We ran r²SCANh on ThTeO4 (P2/c) and found that its formation energy is -2.43 eV/atom. We ran DFT (PBE) on CsFeCl4 (I4_1/a) and found that its formation energy is -1.32 eV/atom. When KBiSe2 (R-3m) is calculated with DFT (r2SCAN), the formation energy is -0.92 eV/atom. We ran r²SCANh on Sc3AlO6 (R-3) and found that its calculated least direct gap is 6.02 eV, its density is 3.92 g/cm³ and its energy above competing phases is 0 meV/atom. We ran DFT (PBE) on Sn2TeS6 (P-31m) and found that its net magnetic moment is 0.00 μB/atom. We ran r²SCAN+U on Ni4Co2U2O11 (I4/mmm) and found that its calculated band gap is 1.59 eV. We ran DFT (r2SCAN) on Be5CN2 (P6_3mc) and found that its volume is 6.8 Å³/atom. When BiCoO4 (I4_1md) is calculated with r²SCAN+U, the volume is 11.8 Å³/atom. We ran DFT (r2SCAN) on Li2Be(CO3)2 (R3) and found that its net magnetic moment is 0.00 μB/atom. We ran r²SCAN+rVV10 on 1T'-MoTe2 and found that its density is 7.46 g/cm³, its energy above competing phases is 15 meV/atom, its cohesive energy is 3.96 eV/atom and its states at Fermi level is 0.21 per eV per atom. In the lab, it shows a density of 7.67 g/cm³ (β, monoclinic). In the lab, MoTe2 (P63/mmc) shows a cohesive energy of 4.05 eV per atom (heats of formation). When Cs2ScF5 (P4/mmm) is calculated with DFT (r2SCAN), the bulk modulus is 23 GPa. We ran hybrid DFT (HSE06) on ZrTiO4 (I-4m2) and found that its calculated band gap is 3.73 eV. In the lab, ZrTiO4 (alloy, Pbcn) shows a band gap of 3.65 eV (diffuse reflectance at room temperature).